Within SevenNet-0 (machine-learned potential), La₂Co₃AgSi₄ [C222] is found to have an arithmetic mean of the Voigt and Reuss shear moduli of 34.82 GPa, a VRH Young's modulus of 94.75 GPa, a maximum zone-centre phonon frequency ω_max of the modelled cell of 354.9 cm-1, a ν_VRH of 0.360, an aggregate compressional wave velocity VP of 4.928 km s⁻¹ and a transverse wave speed cT in a polycrystalline solid of 2.303 km s⁻¹.
AlB [R-3m] was studied in DFT-PBEsol, where its computed electronic band gap equals 0.00 eV.
Within DFT-HSE06, Sr₂V₂O₇ [C2/m] is found to have a computed electronic band gap of 4.90 eV. In the lab, Sr2V2O7 (P-1) shows a band gap of 2.97 eV (powder, UV-visible absorption edge).
Within DFT-r2SCAN, SnSi₁₁ [Pmm2] is found to have a formation enthalpy of 0.05 eV/atom.